First-principles data

crystal & symmetry & case & theory & remark & result & measured \\
\hline
Mn$_{3}$O$_{8}$V & Pmmm & +0.5% (010) biaxial strain & DFT-LDA & - & density of electronic states g(E) within roughly 0.4 eV on either side of the Fermi level 0.358 states/eV per atom; spin polarization near the Fermi level 4.74 %; maximum spin magnetic moment on a single atom 2.490 μB & - \\
CaCdTe$_{3}$Zn & P3m1 & - & RPBE+D3 & - & hole effective mass (harmonic mean over directions) 0.459 m0 & - \\
GeSi$_{2}$Sn & P-4m2 & ε = -3% along [001], all other strain components zero & MACE-MPA-0 (machine-learned potential) & - & wavenumber of the lowest-lying optical phonon at the Brillouin zone centre (negative if imaginary) 85.86 cm^-1 & - \\
CaMgO$_{2}$ & R-3m & +1% (11-20) biaxial strain & CHGNet 0.3.0 (machine-learned potential) & - & V/N 12.0 A^3/atom & - \\
MnCoS2 & R-3m & +1% uniaxial strain along [0001] & CHGNet 0.3.0 (machine-learned potential) & - & V/N 14.1 A^3/atom & - \\
h-boron nitride & P6$_{3}$/mmc & +2% (0001) biaxial strain & non-SCC DFTB+LJ (tight binding) & - & CBM effective mass 0.62 m0 & - \\
Co$_{2}$La$_{4}$NiO$_{10}$ & I4/mmm & - & PBE+U & - & lattice parameter a 3.849 Å; c lattice constant 27.91 Å & - \\
C$_{2}$GeSi$_{3}$ & Cm & biaxially strained by -2.4% in the (001) plane, cell otherwise fixed & GGA-PBEsol & doubtful & strain energy per atom 17.43 meV atom⁻¹ & - \\
Si$_{11}$Sn & Pmm2 & - & r²SCAN & - & density ρ 2.799 g/cm³; ⟨d$_{NN}$⟩ 2.371 Å; lattice parameter a 3.907 Å; length of lattice vector b 11.75 Å; c lattice constant 5.527 Å; mean Sn-site bond distance (CN = 4) 2.547 Å & - \\
CN$_{3}$V$_{4}$ & Pm-3m & - & PET-OMat-S (machine-learned potential) & - & polycrystalline P-wave velocity 9.188 km s⁻¹; aggregate shear-wave velocity V$_{S}$ 5.082 km s⁻¹; θ$_{D}$ from the mean sound velocity 815.4 K & - \\
Al$_{2}$N$_{5}$Sc$_{3}$ & C2/m & -3% (100) biaxial strain & GGA-PBEsol & - & lattice parameter a 10.16 Å; length of lattice vector b 2.973 Å; c lattice constant 7.258 Å; density ρ 4.441 g/cm³; ⟨d$_{NN}$⟩ 2.085 Å; minimum first-shell coordination distance d$_{min}$ of Al 2.031 Å & - \\
sphalerite (zinc sulfide) & - & [111] axis strained uniaxially by +1% & GW (G0W0@PBEsol) & - & calculated direct gap E$_{g}$,dir 3.273 eV & unstrained ZnS (β, F-43m): band gap 3.6 eV (0 K) \\
hexagonal close-packed aluminum & - & -0.8% (0001) biaxial strain & SevenNet-l3i5 (machine-learned potential) & without LO-TO splitting & highest phonon wavenumber at q = 0 (without LO–TO splitting) 256 cm^-1 & - \\
AsMn$_{2}$PTe$_{6}$ & - & ultrathin sheet & DFT-LDA & - & total magnetic moment per atom 0.39 μ_B/atom & - \\
alpha-germanium selenide & - & [001] axis strained uniaxially by -1.5% & r²SCAN+rVV10 & - & length of lattice vector b 3.826 Å; c lattice constant 4.467 Å; density ρ 5.342 g/cm³; ⟨d$_{NN}$⟩ 2.555 Å; minimum first-shell coordination distance d$_{min}$ of Se 2.555 Å; longest Se bond length in the first coordination shell 2.566 Å & GeSe (Pnma): a = 10.79, b = 3.82, c = 4.38 Å (diffraction, on the paper's own axes); unstrained GeSe (orthorhombic, Pnma): density 5.6 g/cm³ (298 K) \\
MgO$_{2}$Zn & R3m & - & DFT-LDA & - & calculated direct gap E$_{g}$,dir 1.568 eV & MgO2Zn (alloy, P63mc): band gap 4.5 eV (film) \\